tetragonal LaAu2GeSb [P4/nmm] by HSE06 => electronic DOS in a window of about ±0.2 eV centered on the Fermi energy 0.234 states/eV per atom
trigonal Ni2In3 [P-3m1], under uniaxial strain of -0.75% in the [11-20] direction by PBEsol => electronic DOS in a window of about ±0.2 eV centered on the Fermi energy 0.332 states/eV per atom, strain-induced change in total energy 0.346 meV per atom, uniaxial normal stress (compression negative) -0.907 GPa
rhombohedral Eu2PBr [R-3m], under uniaxial strain of -1% in the [11-20] direction by r2SCAN (remark: doubtful: the average over energy may be far from the value at the Fermi level itself, and can even change the other way) => electronic DOS in a window of about ±0.2 eV centered on the Fermi energy 1.768 states/eV per atom
Mg2AlSi2 [Immm] by HSE06 => electronic DOS in a window of about ±0.2 eV centered on the Fermi energy 0.281 states/eV per atom
orthorhombic Co5Al [Amm2], ferromagnetic order by r2SCAN => electronic DOS in a window of about ±0.2 eV centered on the Fermi energy 0.804 states/eV per atom, electron spin polarization in an energy window around EF -65.90 %, largest atomic spin magnetic moment 1.833 μ_B
Fe6CdSi [R-3m], no spin by rVV10 => electronic DOS in a window of about ±0.2 eV centered on the Fermi energy 1.937 states/eV per atom
Mn2AlB2 MAB phase, biaxial ε∥ = +2.4%, (100) plane by LDA => electronic DOS in a window of about ±0.2 eV centered on the Fermi energy 0.550 states/eV per atom, electron spin polarization in an energy window around EF 42.16 %, largest atomic spin magnetic moment 0.535 μ_B; vs experiment: unstrained Mn2AlB2 (Cmmm): ordered moment 0.71 μB (for Mn, 1.6 K, neutron powder diffraction)
TaRuCoAl [Pmmm] by HSE06 => electronic DOS in a window of about ±0.2 eV centered on the Fermi energy 0.303 states/eV per atom, electron spin polarization in an energy window around EF 84.00 %, largest atomic spin magnetic moment 1.520 μ_B
orthorhombic CuO [Cmce] by rev-vdW-DF2 => electronic DOS in a window of about ±0.2 eV centered on the Fermi energy 0.764 states/eV per atom
trigonal SrMgPt2Si2 [P-3m1] by PBEsol => electronic DOS in a window of about ±0.2 eV centered on the Fermi energy 0.383 states/eV per atom
Nb3B4 [Immm], +2% biaxial strain in the (100) plane, other dimensions held by PBEsol => electronic DOS in a window of about ±0.2 eV centered on the Fermi energy 0.306 states/eV per atom, strain-induced change in total energy 16.88 meV per atom, mean biaxial stress (tension positive) 12.73 GPa
L12 TiPd3, under uniaxial strain of -3.6% in the [111] direction by HSE06 => electronic DOS in a window of about ±0.2 eV centered on the Fermi energy 0.259 states/eV per atom, average vF 3.870 10⁵ m/s, strain-induced change in total energy 19.10 meV per atom, uniaxial normal stress (compression negative) -11.51 GPa
monoclinic La2Sc4As2S [Cm] by PBEsol => electronic DOS in a window of about ±0.2 eV centered on the Fermi energy 0.970 states/eV per atom
tetragonal MoCo2Cu [I4/mmm] by HSE12s => electronic DOS in a window of about ±0.2 eV centered on the Fermi energy 0.441 states/eV per atom, average vF 4.903 10⁵ m/s
hexagonal CaIrO3 [P6322], biaxial ε∥ = +1%, (0001) plane by r2SCAN => electronic DOS in a window of about ±0.2 eV centered on the Fermi energy 0.546 states/eV per atom, strain-induced change in total energy 1.709 meV per atom, mean biaxial stress (tension positive) 1.777 GPa
Sr6In2O [Fm-3m] by LDA => electronic DOS in a window of about ±0.2 eV centered on the Fermi energy 1.239 states/eV per atom
monoclinic AgF3 [C2/m] by PBEsol+D3(BJ) (remark: doubtful: a missing or small moment may come from starting with too little spin, or none) => electronic DOS in a window of about ±0.2 eV centered on the Fermi energy 0.568 states/eV per atom
A15 Nb3Si [Pm-3n] by PBEsol => electronic DOS in a window of about ±0.2 eV centered on the Fermi energy 1.312 states/eV per atom
monoclinic La2Pd2Cu [C2/m], at the lattice parameters of La2Au2Cu by r2SCAN => electronic DOS in a window of about ±0.2 eV centered on the Fermi energy 0.676 states/eV per atom
rhombohedral Ti3NbC2N2 [R3m] by HSE06 => electronic DOS in a window of about ±0.2 eV centered on the Fermi energy 0.284 states/eV per atom
tetragonal Ni2V2Si3Ge [P4mm] by optPBE-vdW => electronic DOS in a window of about ±0.2 eV centered on the Fermi energy 0.718 states/eV per atom
LaIr2Zn2 [I4/mmm], +5.4% shear strain between [100] and [001] by mBEEF => electronic DOS in a window of about ±0.2 eV centered on the Fermi energy 0.442 states/eV per atom
trigonal CaMgCu2P2 [P-3m1] by WC => electronic DOS in a window of about ±0.2 eV centered on the Fermi energy 0.089 states/eV per atom
trigonal Hf2TaS5Te [P3m1] by LDA => electronic DOS in a window of about ±0.2 eV centered on the Fermi energy 0.367 states/eV per atom